Formula  Space group  Case  Theory  Remark  Computed band gap E_g [eV]  lab value
orthorhombic AuSn4  Ccce  at the lattice parameters of PdSn4  r2SCAN  -  0.00  -
monoclinic FePS3  C2/m  under biaxial strain of +2.4% in the (001) plane, other dimensions fixed  rev-vdW-DF2  not the ground state  0.15  -
orthorhombic SiO2  Fddd  -  PBE0  -  8.27  SiO2 (amorphous, fused silica): band gap = 9.0 eV (298 K)
tetragonal ordered AlP0.5Sb0.5  P-4m2  -  HSE03  -  1.08  -
CuPt-ordered Ga0.5Al0.5As  -  -  HSE06@PBE  -  1.32  -
trigonal Cd5ZnS5Se  P3m1  under an applied pressure of 1.5 GPa  HSE06@PBE  -  1.59  -
Mg2Zn3O5  Immm  at 4 GPa  PBEsol  -  0.53  Zn0.6Mg0.4O (alloy, wurtzite, P63mc): optical gap = 4.35 eV (film, 298 K, approximate, excitonic absorption edge, barrier layers, optical transmittance)
T1-phase NaNbO3  Cmcm  (001) biaxial strain, ε = -4.5%  HSE06@PBE  -  3.66  NaNbO3 (Pbcm): optical gap = 3.5 eV (at an unstated temperature, by electron energy-loss spectroscopy, on a polycrystal)
trigonal Cd6SeSTe4  P3  under uniaxial strain of -2.4% in the [1-100] direction  PBE0@PBE  -  1.72  -
tetragonal InBa2NbO6  P4/mmm  -  GW (G0W0@PBEsol)  -  1.80  -
orthorhombic ordered GeS0.5Se0.5  Pmn21  under biaxial strain of +2.4% in the (010) plane, other dimensions fixed  HSE06@PBE  -  1.60  unstrained GeS0.5Se0.5 (alloy, Pnma): band gap = 1.28 eV (optical absorption)
rhombohedral NaYF4  R-3m  uniaxial ε_[0001] = +1.5%, ε_⊥ = 0  GW (G0W0@PBE)  -  10.14  -